Relaxed structures from a DFT study of Au on Zr's site in ZrSiO4 (I41/amd)

They can include metastable forms and reference structures, such as a clean host or a free molecule. Learned potentials proposed many of the starting structures, and made any amorphous part.

A periodic cell (AuO168Si42Zr41, charge -1), relaxed in r2SCAN with forces of up to 0.11 eV/Å left:
252
Lattice="-13.2452 0 5.988 -6.6226 -13.2452 0 3.3113 3.3113 14.9701" pbc="T T T"
O -4.605 -8.276 0.432
Si -3.323 -4.97 0.748
O -6.631 -10.368 1.057
O -6.628 -12.777 1.184
O -9.937 -12.809 1.818
O -3.319 -6.179 1.834
O -3.321 -3.744 1.816
Si -6.631 -11.524 2.222
Si -6.631 -5.031 2.221
Zr -3.316 -1.654 2.243
O -5.408 -1.661 2.665
O -1.224 -1.644 2.666
O -7.97 -8.279 2.928
O -5.304 -8.279 2.925
O -12.038 -11.599 3.322
O -7.848 -11.528 3.305
O -5.415 -11.526 3.306
O -7.847 -5.027 3.305
O -5.413 -5.026 3.303
Zr -9.943 -11.581 3.741
Zr -9.943 -4.975 3.744
Zr -3.316 -4.971 3.738
Si -6.628 -1.665 3.738
Si -6.637 -8.279 3.801
O -10.031 -9.511 4.213
O -10.03 -7.044 4.213
O -3.246 -7.043 4.211
O -9.938 -2.88 4.165
O -3.318 -2.873 4.161
O -3.315 -0.432 4.162
O -13.273 -9.496 4.824
O -13.273 -7.06 4.824
O -6.627 -2.886 4.803
O -6.633 -0.443 4.81
O -0.003 -0.42 4.805
O -6.637 -9.498 4.895
O -6.636 -7.057 4.892
Zr -13.256 -11.589 5.239
Zr -6.631 -11.568 5.242
Zr -13.255 -4.963 5.245
Zr -6.631 -4.986 5.237
Si -9.939 -1.66 5.236
Si -3.315 -1.653 5.233
Si -9.987 -8.277 5.267
O -17.777 -11.603 5.65
O -15.345 -11.584 5.666
O -11.171 -11.6 5.67
O -8.726 -11.587 5.659
O -8.727 -4.962 5.66
O -4.533 -4.961 5.657
O -11.169 -4.949 5.675
O -2.084 -4.947 5.667
O -15.432 -8.275 6.313
O -11.2 -8.275 6.347
O -8.756 -8.276 6.328
O -4.528 -8.28 6.325
O -11.158 -1.656 6.309
O -8.72 -1.657 6.31
O -4.535 -1.653 6.305
O -2.093 -1.653 6.304
Si -16.569 -11.584 6.737
Si -9.945 -11.586 6.732
Zr -13.303 -8.274 6.744
Si -9.944 -4.96 6.738
Si -3.311 -4.961 6.727
Zr -6.629 -1.658 6.728
Zr -13.25 -1.63 6.735
Zr -6.641 -8.277 6.753
O -13.264 -10.368 7.162
O -6.635 -10.375 7.185
O -13.26 -6.178 7.165
O -6.643 -6.18 7.174
O -13.252 -3.733 7.163
O -6.64 -3.741 7.152
O -6.635 0.436 7.16
O -0.005 0.433 7.162
O -16.567 -10.374 7.821
O -9.944 -10.37 7.81
O -9.943 -6.177 7.815
O -3.311 -6.184 7.796
O -9.935 -3.741 7.812
O -3.314 -3.74 7.796
O -9.945 0.436 7.806
O -3.314 0.439 7.8
Si -13.258 -11.589 8.232
Zr -9.96 -8.273 8.236
Zr -3.315 -8.284 8.232
Si -13.25 -4.954 8.234
Si -6.638 -4.954 8.23
Zr -9.938 -1.65 8.232
Zr -3.314 -1.649 8.227
Si -0.008 1.646 8.242
Zr -16.615 -8.277 8.292
O -14.479 -8.276 8.653
O -12.045 -8.274 8.668
O -7.86 -8.272 8.666
O -5.415 -8.276 8.665
O -7.849 -1.658 8.654
O -5.411 -1.655 8.652
O -1.216 -1.657 8.651
O -12.029 -1.644 8.653
O -14.473 -11.593 9.307
O -12.036 -11.585 9.302
O -14.466 -4.952 9.309
O -12.028 -4.96 9.306
O -7.85 -4.953 9.31
O -5.411 -4.954 9.284
O -1.229 1.644 9.311
O 1.214 1.646 9.311
Zr -16.566 -11.582 9.729
Zr -9.943 -11.584 9.726
Si -13.267 -8.275 9.733
Si -6.637 -8.278 9.734
Zr -9.933 -4.961 9.737
Zr -3.306 -4.965 9.696
Si -6.629 -1.652 9.728
Si 0.002 -1.656 9.727
Si -13.249 -1.641 9.726
O -3.315 -7.074 10.141
O -3.312 -2.858 10.139
O -3.319 -0.422 10.122
O -16.492 -9.512 10.199
O -9.943 -9.492 10.158
O -9.94 -7.052 10.161
O -9.936 -2.872 10.156
O -9.939 -0.433 10.153
O -13.261 -9.495 10.808
O -6.646 -9.504 10.798
O -13.26 -7.055 10.806
O -6.633 -7.058 10.808
O -13.243 -2.863 10.797
O -6.629 -2.869 10.805
O -6.639 -0.429 10.793
O 0.01 -0.433 10.795
Zr -13.255 -11.589 11.226
Si -16.545 -8.278 11.25
Si -9.936 -8.274 11.231
Si -3.316 -8.301 11.207
Zr -13.242 -4.961 11.223
Zr -6.604 -4.963 11.222
Si -9.932 -1.651 11.227
Si -3.315 -1.632 11.206
Zr -0.007 1.653 11.229
O -17.783 -11.6 11.649
O -4.531 -4.967 11.559
O -2.089 -4.968 11.556
O -15.339 -11.608 11.657
O -11.139 -4.964 11.656
O -8.696 -4.966 11.665
O -4.539 1.657 11.65
O -2.101 1.655 11.65
O 2.088 1.659 11.65
O -4.549 -8.355 12.259
O -15.332 -8.278 12.331
O -11.154 -8.275 12.303
O -8.715 -8.273 12.302
O -11.152 -1.654 12.3
O -8.713 -1.658 12.3
O -4.548 -1.58 12.258
O -2.082 -1.577 12.257
Si -3.309 -4.967 12.64
Zr -13.246 -8.277 12.73
Zr -6.62 -8.279 12.727
Si -9.917 -4.968 12.73
Zr -6.618 -1.652 12.725
Zr -0.013 -1.655 12.724
Zr -13.244 -1.649 12.717
Si -9.941 1.645 12.721
Si -3.319 1.657 12.724
O -6.637 -10.371 13.148
O -13.222 -6.184 13.137
O -13.219 -3.741 13.136
O -6.633 0.438 13.145
O 0.002 0.438 13.147
O -13.246 -10.37 13.152
O -6.54 -6.183 13.166
O -6.541 -3.748 13.165
O -3.311 -6.299 13.531
O -3.312 -3.635 13.53
O -16.565 -10.38 13.791
O -9.939 -10.368 13.796
O -9.914 -6.186 13.805
O -9.913 -3.751 13.805
O -9.941 0.428 13.798
O -3.318 0.444 13.803
Zr -9.933 -8.283 14.224
Zr -3.316 -8.261 14.176
Si -13.212 -4.962 14.208
Si -6.531 -4.966 14.244
Zr -9.932 -1.661 14.225
Zr -3.316 -1.672 14.174
Si -6.627 1.653 14.22
Si -0.006 1.656 14.221
O -12.023 -8.273 14.647
O -7.846 -8.269 14.649
O -5.414 -8.289 14.633
O -12.024 -1.66 14.643
O -7.846 -1.665 14.649
O -5.414 -1.644 14.633
O -1.221 -1.643 14.632
O -14.46 -8.277 14.652
O -14.443 -4.963 15.259
O -12 -4.967 15.289
O -7.768 -4.967 15.297
O -5.408 1.648 15.292
O -7.847 1.651 15.293
O -1.225 1.654 15.293
O 1.214 1.66 15.294
O -5.349 -4.966 15.409
Au -3.321 -4.966 15.615
Si -13.24 -8.28 15.722
Si -6.622 -8.273 15.72
Zr -9.9 -4.972 15.726
Si -6.622 -1.661 15.72
Zr -9.939 1.647 15.714
Zr -3.318 1.63 15.717
O -3.321 -2.876 16.027
O -16.561 -9.513 16.113
O -9.94 -9.508 16.142
O -9.934 -7.066 16.146
O -9.934 -2.88 16.147
O -9.939 -0.443 16.145
O -3.318 -0.466 16.153
O -13.23 -9.506 16.785
O -13.239 -7.062 16.795
O -6.631 -7.063 16.806
O -13.243 -2.874 16.789
O -6.63 -2.871 16.806
O -6.626 -0.437 16.79
Si -9.942 -8.289 17.216
Zr -13.257 -4.967 17.205
Si -9.942 -1.661 17.22
Zr -6.627 1.652 17.213
Zr -6.593 -4.966 17.279
O -11.174 -4.969 17.648
O -8.735 -4.969 17.641
O -4.535 1.644 17.634
O -8.72 1.652 17.639
O -15.327 -8.357 18.246
O -11.163 -8.279 18.289
O -11.164 -1.663 18.289
O -8.726 -1.653 18.295
Zr -13.258 -8.282 18.714
Si -9.954 -4.967 18.716
Si -9.94 1.654 18.713
O -13.338 -3.749 19.149
O -6.62 2.868 19.132
O -13.337 -6.186 19.152
O -9.946 0.435 19.785
O -9.938 2.867 19.792
Si -13.354 -4.966 20.227
O -12.033 -1.662 20.637

A periodic cell (AuO168Si42Zr41, charge +3), relaxed in r2SCAN:
252
Lattice="-13.2452 0 5.988 -6.6226 -13.2452 0 3.3113 3.3113 14.9701" pbc="T T T"
Si -3.33 -4.993 0.749
O -6.631 -12.716 1.171
O -6.647 -10.294 1.162
O -9.943 -12.798 1.83
O -3.38 -6.219 1.833
O -3.317 -3.767 1.817
Zr -3.312 -1.654 2.235
Si -6.637 -11.54 2.279
Si -6.646 -5.006 2.268
O -5.392 -8.268 2.671
O -5.41 -1.666 2.664
O -1.219 -1.632 2.653
O -7.851 -8.329 2.819
O -12.038 -11.558 3.325
O -7.853 -11.536 3.339
O -5.412 -11.541 3.332
O -7.853 -5.006 3.334
O -5.415 -5.018 3.311
Zr -9.948 -4.951 3.747
Zr -3.316 -4.939 3.741
Si -6.626 -1.656 3.743
Zr -9.95 -11.602 3.75
Si -6.557 -8.284 3.875
O -9.933 -9.485 4.167
O -9.926 -7.065 4.162
O -3.302 -7.067 4.202
O -9.935 -2.875 4.169
O -3.316 -2.868 4.152
O -3.32 -0.433 4.158
O -13.319 -9.479 4.836
O -13.325 -7.075 4.827
O -6.623 -2.876 4.814
O -6.632 -0.432 4.808
O 0.001 -0.43 4.804
O -6.55 -9.513 4.87
O -6.574 -7.042 4.854
Zr -13.269 -11.598 5.241
Si -9.912 -8.273 5.25
Zr -13.261 -4.957 5.236
Si -9.935 -1.651 5.239
Si -3.315 -1.65 5.232
Zr -6.627 -11.62 5.274
Zr -6.629 -4.934 5.268
O -4.529 -4.961 5.648
O -2.088 -4.967 5.644
O -17.804 -11.559 5.662
O -11.169 -11.565 5.665
O -8.726 -11.583 5.665
O -15.365 -11.542 5.667
O -11.166 -4.985 5.663
O -8.722 -4.968 5.665
O -11.153 -8.27 6.299
O -8.692 -8.276 6.313
O -4.527 -8.277 6.341
O -2.091 -1.652 6.295
O -11.157 -1.646 6.309
O -8.716 -1.647 6.313
O -4.536 -1.649 6.302
O -15.802 -8.255 6.359
Si -9.946 -11.577 6.739
Si -16.588 -11.548 6.74
Zr -13.176 -8.276 6.705
Si -9.943 -4.968 6.737
Si -3.305 -4.968 6.717
Zr -13.245 -1.648 6.736
Zr -6.622 -1.641 6.743
Zr -6.604 -8.277 6.817
O -13.258 -3.748 7.149
O -6.633 -10.373 7.18
O -13.271 -10.342 7.159
O -13.266 -6.201 7.151
O -6.619 -6.176 7.174
O -6.624 -3.738 7.164
O 0.001 0.436 7.158
O -6.634 0.458 7.152
O -9.935 -10.355 7.808
O -16.638 -10.314 7.816
O -9.933 -6.19 7.807
O -3.31 -6.188 7.794
O -9.943 -3.744 7.802
O -3.312 -3.746 7.785
O -3.324 0.447 7.807
O -9.945 0.473 7.812
Si -13.256 -11.571 8.231
Si -13.253 -4.97 8.22
Si -6.623 -4.954 8.242
Zr -9.93 -1.648 8.223
Zr -3.307 -1.645 8.214
Si -0.004 1.647 8.245
Zr -9.901 -8.274 8.256
Zr -3.29 -8.292 8.252
Zr -16.402 -8.272 8.383
O -14.404 -8.279 8.629
O -11.994 -8.279 8.632
O -12.03 -1.629 8.636
O -1.214 -1.63 8.63
O -7.825 -8.261 8.678
O -5.397 -8.284 8.676
O -5.4 -1.658 8.65
O -7.839 -1.637 8.657
O -14.482 -11.563 9.297
O -12.035 -11.575 9.3
O -14.479 -4.988 9.285
O -12.031 -4.971 9.288
O -7.84 -4.956 9.312
O -5.402 -4.958 9.314
O -1.225 1.644 9.312
O 1.22 1.65 9.309
Zr -16.563 -11.615 9.74
Si -13.18 -8.281 9.731
Zr -9.931 -4.96 9.721
Zr -3.308 -4.964 9.665
Si -6.616 -1.65 9.727
Si -13.245 -1.648 9.715
Si 0.004 -1.639 9.701
Zr -3.315 1.656 9.728
Si -6.609 -8.271 9.758
O -9.931 -2.872 10.139
O -3.262 -2.88 10.125
O -9.934 -0.438 10.146
O -16.546 -9.488 10.19
O -9.92 -9.494 10.156
O -9.92 -7.056 10.155
O -3.351 -7.071 10.16
O -3.341 -0.437 10.152
O -13.23 -9.499 10.793
O -6.64 -9.499 10.809
O -13.227 -7.059 10.782
O -6.599 -7.049 10.82
O -13.246 -2.874 10.774
O -6.623 -2.867 10.805
O -6.598 -0.434 10.805
O 0.01 -0.429 10.791
Si -9.918 -8.274 11.23
Si -3.32 -8.318 11.207
Zr -13.234 -4.964 11.199
Zr -6.616 -4.955 11.226
Si -9.93 -1.661 11.219
Si -3.298 -1.669 11.201
Zr -6.62 1.654 11.226
Zr 0.002 1.666 11.225
Si -16.543 -8.278 11.284
O -2.072 -5.097 11.518
O -15.334 -11.602 11.646
O -11.136 -4.963 11.636
O 2.091 1.647 11.649
O -17.773 -11.603 11.652
O -8.69 -4.962 11.653
O -4.505 -4.831 11.662
O -4.53 1.664 11.654
O -2.09 1.655 11.654
O -4.546 -8.39 12.267
O -15.315 -8.279 12.322
O -11.14 -8.278 12.297
O -8.703 -8.271 12.306
O -11.148 -1.658 12.29
O -8.708 -1.659 12.292
O -4.488 -1.745 12.321
O -2.084 -1.613 12.284
Si -3.257 -5.166 12.6
Zr -13.222 -8.285 12.727
Zr -6.617 -8.288 12.734
Si -9.918 -4.964 12.709
Zr -13.241 -1.657 12.707
Zr -6.629 -1.654 12.718
Zr 0.014 -1.611 12.686
Si -9.928 1.647 12.723
Si -3.308 1.683 12.717
O -13.241 -10.378 13.146
O -13.223 -6.19 13.109
O -13.225 -3.744 13.107
O -6.602 0.425 13.147
O -6.635 -10.37 13.154
O -6.547 -6.186 13.154
O -6.576 -3.744 13.161
O -0.002 0.438 13.154
O -3.406 -6.346 13.616
O -2.784 -3.868 13.679
O -16.551 -10.376 13.787
O -9.927 -10.366 13.811
O -9.912 -6.179 13.792
O -9.911 -3.753 13.793
O -9.923 0.429 13.796
O -3.314 0.452 13.797
Zr -9.923 -8.273 14.217
Zr -3.33 -8.314 14.168
Si -13.227 -4.967 14.165
Si -6.547 -4.97 14.211
Zr -9.928 -1.655 14.212
Zr -3.3 -1.554 14.172
Si -6.614 1.647 14.219
Si -0.005 1.659 14.225
O -14.45 -8.274 14.649
O -12.011 -8.285 14.636
O -5.404 -8.284 14.649
O -7.824 -1.67 14.638
O -5.379 -1.675 14.638
O -1.242 -1.679 14.643
O -12.017 -1.649 14.625
O -7.842 -8.262 14.655
O -1.93 -4.521 14.669
O -14.449 -4.965 15.226
O -12.012 -4.97 15.248
O -7.761 -4.978 15.302
O -7.832 1.641 15.293
O -5.391 1.642 15.292
O -1.227 1.643 15.297
O 1.215 1.662 15.297
O -5.339 -4.934 15.353
Si -13.226 -8.291 15.714
Si -6.621 -8.269 15.724
Zr -9.941 -4.97 15.678
Si -6.607 -1.672 15.713
Zr -9.931 1.637 15.71
Zr -3.315 1.68 15.738
O -16.539 -9.519 16.109
O -9.933 -7.048 16.139
Au -3.437 -4.962 16.135
O -9.928 -2.899 16.139
O -3.411 -2.929 16.108
O -9.922 -0.456 16.136
O -3.313 -0.515 16.127
O -9.935 -9.493 16.154
O -13.25 -2.868 16.743
O -13.225 -9.511 16.785
O -13.216 -7.069 16.78
O -6.611 -7.04 16.796
O -6.613 -2.897 16.791
O -6.609 -0.456 16.792
Zr -13.249 -4.969 17.103
Si -9.943 -8.263 17.219
Si -9.929 -1.673 17.206
Zr -6.629 1.647 17.208
Zr -6.747 -4.967 17.252
O -11.197 -4.984 17.617
O -8.713 1.639 17.639
O -4.529 1.637 17.633
O -8.764 -4.968 17.653
O -15.336 -8.343 18.254
O -11.164 -8.264 18.294
O -11.153 -1.663 18.278
O -8.719 -1.687 18.291
Zr -13.261 -8.297 18.703
Si -10.008 -4.97 18.708
Si -9.935 1.638 18.707
O -13.292 -3.712 19.028
O -13.414 -6.18 19.109
O -6.621 2.877 19.134
O -9.942 0.423 19.785
O -9.931 2.847 19.796
Si -13.437 -4.908 20.058
O -12.048 -1.69 20.629

A periodic cell (AuO168Si42Zr41, charge -3), relaxed in r2SCAN:
252
Lattice="-13.2452 0 5.988 -6.6226 -13.2452 0 3.3113 3.3113 14.9701" pbc="T T T"
O -4.35 -8.28 0.389
Si -3.309 -4.964 0.75
O -6.624 -10.553 1.11
O -6.62 -12.947 1.257
O -9.921 -12.818 1.815
O -3.287 -6.163 1.842
O -3.321 -3.738 1.818
Si -6.622 -11.664 2.249
Si -6.624 -4.892 2.25
Zr -3.311 -1.655 2.248
O -1.229 -1.706 2.688
O -5.392 -1.602 2.688
O -7.996 -8.278 2.964
O -5.241 -8.278 2.964
O -12.03 -11.609 3.315
O -7.838 -11.612 3.339
O -7.841 -4.942 3.339
O -5.406 -4.944 3.339
Zr -9.932 -11.578 3.741
Zr -9.934 -4.979 3.744
Zr -3.317 -4.978 3.747
Si -6.62 -1.636 3.745
Si -6.618 -8.278 3.767
O -10.015 -9.527 4.213
O -10.015 -7.03 4.215
O -3.22 -7.029 4.217
O -9.932 -2.877 4.164
O -3.319 -2.877 4.173
O -3.3 -0.434 4.173
O -13.186 -9.504 4.798
O -13.187 -7.05 4.8
O -6.619 -2.86 4.813
O -6.625 -0.426 4.831
O -0.004 -0.45 4.814
O -6.617 -9.506 4.872
O -6.618 -7.05 4.872
Zr -13.242 -11.579 5.239
Zr -6.623 -11.576 5.238
Si -9.942 -8.279 5.24
Zr -13.244 -4.976 5.236
Zr -6.624 -4.979 5.24
Si -9.932 -1.662 5.239
Si -3.311 -1.655 5.24
O -17.752 -11.613 5.647
O -15.323 -11.583 5.674
O -11.158 -11.615 5.673
O -8.714 -11.588 5.673
O -8.718 -4.963 5.674
O -4.532 -4.964 5.675
O -11.16 -4.939 5.676
O -2.086 -4.941 5.682
O -15.202 -8.279 6.228
O -11.139 -8.281 6.346
O -8.716 -8.28 6.311
O -4.513 -8.279 6.316
O -11.147 -1.678 6.314
O -8.713 -1.661 6.31
O -4.529 -1.651 6.314
O -2.092 -1.659 6.315
Si -16.553 -11.592 6.737
Si -9.935 -11.592 6.736
Zr -13.223 -8.281 6.742
Zr -6.618 -8.278 6.725
Si -9.937 -4.963 6.741
Si -3.313 -4.962 6.744
Zr -13.248 -1.677 6.729
Zr -6.624 -1.656 6.731
O -13.226 -10.378 7.164
O -6.624 -10.373 7.18
O -13.23 -6.193 7.167
O -6.632 -6.185 7.177
O -13.249 -3.762 7.159
O -6.632 -3.742 7.159
O -6.625 0.429 7.17
O 0.001 0.432 7.162
O -16.531 -10.394 7.83
O -9.935 -10.376 7.813
O -9.939 -6.184 7.812
O -3.311 -6.185 7.811
O -9.928 -3.748 7.819
O -3.319 -3.741 7.813
O -9.937 0.422 7.801
O -3.309 0.434 7.807
Si -13.243 -11.595 8.236
Zr -16.606 -8.278 8.221
Zr -9.931 -8.278 8.229
Zr -3.31 -8.278 8.234
Si -13.245 -4.974 8.234
Si -6.631 -4.96 8.234
Zr -9.94 -1.656 8.234
Zr -3.313 -1.656 8.241
Si 0.001 1.648 8.238
O -14.458 -8.285 8.643
O -12.013 -8.284 8.686
O -7.845 -8.277 8.654
O -5.404 -8.285 8.656
O -12.016 -1.707 8.679
O -7.847 -1.66 8.654
O -5.408 -1.651 8.656
O -1.219 -1.65 8.656
O -18.649 -11.615 9.325
O -14.457 -11.598 9.311
O -12.022 -11.591 9.307
O -14.458 -4.957 9.313
O -12.025 -4.97 9.306
O -7.848 -4.959 9.309
O -5.408 -4.956 9.292
O -1.22 1.64 9.307
O 1.221 1.652 9.307
Zr -16.558 -11.575 9.732
Si -13.259 -8.284 9.728
Si -6.626 -8.283 9.725
Zr -9.933 -4.967 9.735
Zr -3.316 -4.968 9.744
Si -13.247 -1.673 9.733
Si -6.629 -1.653 9.726
Si 0.003 -1.651 9.727
Zr -3.309 1.654 9.731
O -3.314 -0.427 10.129
O -16.467 -9.527 10.206
O -9.923 -9.501 10.157
O -9.928 -7.059 10.156
O -3.313 -7.074 10.153
O -9.926 -2.876 10.164
O -3.313 -2.858 10.155
O -9.927 -0.436 10.151
O -13.253 -9.501 10.807
O -6.649 -9.509 10.788
O -13.255 -7.063 10.804
O -6.625 -7.062 10.791
O -13.243 -2.884 10.817
O -6.628 -2.871 10.795
O -6.644 -0.429 10.79
O 0.025 -0.427 10.791
Si -16.533 -8.277 11.231
Si -9.93 -8.28 11.226
Si -3.311 -8.299 11.225
Zr -13.254 -4.971 11.227
Zr -6.611 -4.967 11.226
Si -9.929 -1.65 11.228
Si -3.312 -1.634 11.228
Zr -6.625 1.653 11.229
Zr 0.002 1.656 11.231
O -11.165 -4.968 11.638
O -4.541 -4.966 11.597
O -2.086 -4.966 11.595
O -17.774 -11.599 11.659
O -15.33 -11.616 11.662
O -8.73 -4.966 11.655
O -2.095 1.646 11.65
O -4.531 1.651 11.652
O 2.095 1.668 11.652
O -4.561 -8.368 12.25
O -15.326 -8.278 12.329
O -11.157 -8.283 12.287
O -8.714 -8.273 12.3
O -11.155 -1.643 12.293
O -8.715 -1.649 12.304
O -4.561 -1.565 12.253
O -2.063 -1.565 12.253
Zr -13.246 -8.279 12.726
Zr -6.609 -8.276 12.72
Si -9.955 -4.966 12.722
Si -3.312 -4.966 12.702
Zr -13.245 -1.654 12.72
Zr -6.609 -1.657 12.723
Zr -0.012 -1.658 12.725
Si -9.931 1.648 12.725
Si -3.312 1.645 12.729
O -6.639 -10.374 13.143
O -13.241 -6.185 13.147
O -6.646 -6.184 13.126
O -6.646 -3.748 13.126
O -6.634 0.442 13.146
O 0.015 0.442 13.144
O -13.245 -10.369 13.15
O -13.237 -3.745 13.15
O -3.313 -6.345 13.502
O -3.313 -3.587 13.501
O -16.551 -10.376 13.792
O -9.936 -10.356 13.777
O -9.989 -6.194 13.779
O -9.99 -3.734 13.777
O -9.938 0.432 13.802
O -3.312 0.444 13.812
Zr -9.932 -8.268 14.217
Zr -3.311 -8.227 14.233
Si -13.25 -4.965 14.219
Si -6.697 -4.966 14.215
Zr -9.934 -1.661 14.223
Zr -3.311 -1.705 14.236
Si -6.625 1.657 14.222
Si 0 1.656 14.221
O -12.026 -8.278 14.637
O -5.427 -8.302 14.623
O -12.027 -1.651 14.637
O -5.427 -1.63 14.626
O -1.197 -1.63 14.628
O -14.459 -8.283 14.651
O -7.854 -8.271 14.653
O -7.856 -1.658 14.655
O -7.98 -4.963 15.203
O -14.476 -4.965 15.272
O -12.043 -4.966 15.301
O 1.217 1.642 15.292
O -7.846 1.656 15.291
O -5.407 1.669 15.292
O -1.219 1.671 15.291
O -5.583 -4.967 15.352
Si -13.239 -8.281 15.719
Si -6.624 -8.28 15.718
Zr -9.955 -4.963 15.73
Au -3.31 -4.967 15.718
Si -6.625 -1.65 15.719
Zr -9.933 1.66 15.719
Zr -3.31 1.677 15.713
O -16.554 -9.506 16.115
O -9.942 -9.481 16.134
O -9.952 -7.055 16.145
O -9.952 -2.863 16.141
O -3.313 -2.693 16.081
O -9.941 -0.428 16.146
O -3.311 -0.299 16.227
O -13.22 -9.504 16.783
O -13.24 -7.06 16.783
O -6.645 -7.08 16.808
O -13.246 -2.871 16.781
O -6.645 -2.85 16.809
O -6.617 -0.42 16.782
Si -9.939 -8.272 17.217
Zr -13.26 -4.967 17.22
Zr -6.566 -4.966 17.199
Si -9.94 -1.648 17.218
Zr -6.616 1.658 17.22
O -8.707 -4.962 17.61
O -8.713 1.662 17.64
O -11.149 -4.962 17.659
O -4.537 1.705 17.657
O -15.309 -8.366 18.24
O -11.155 -8.275 18.292
O -11.158 -1.658 18.289
O -8.718 -1.635 18.284
Zr -13.259 -8.276 18.713
Si -9.901 -4.964 18.704
Si -9.931 1.668 18.718
O -13.228 -6.186 19.12
O -13.23 -3.748 19.12
O -6.617 2.871 19.141
O -9.936 0.427 19.768
O -9.93 2.87 19.801
Si -13.173 -4.967 20.206
O -12.014 -1.663 20.643
